Lattice constant c: calculated and measured

### FeCl2 (R-3m)
| source | value | notes |
|---|---|---|
| expt. | 17.6 Å | CdCl2 type, 298 K |
| expt. | 17.58 Å | lawrencite, 298 K, X-ray diffraction |
| expt. | 17.536 Å | diffraction |
| expt. | 17.55 Å | CdCl2 type, X-ray powder diffraction |
| rev-vdW-DF2 | 17.54 Å | calculated |

### NaYbO2 (R-3m)
| source | value | notes |
|---|---|---|
| expt. | 16.523 Å | single crystal, 296 K, single-crystal X-ray diffraction |
| expt. | 16.53 Å | α-NaFeO2 type |
| HSE06 hybrid DFT | 16.48 Å | calculated |

### delafossite CuGaO2
| source | value | notes |
|---|---|---|
| expt. | 17.1 Å | delafossite |
| expt. | 17.17 Å | 3-layer polytype, powder |
| r2SCAN meta-GGA | 17.15 Å | calculated |
| DFT-LDA | 16.92 Å | calculated |
| HSE06 hybrid DFT | 17.14 Å | calculated |

### SmTiGe (I4/mmm)
| source | value | notes |
|---|---|---|
| expt. | 15.502 Å | diffraction |
| GGA-PBEsol | 15.92 Å | calculated |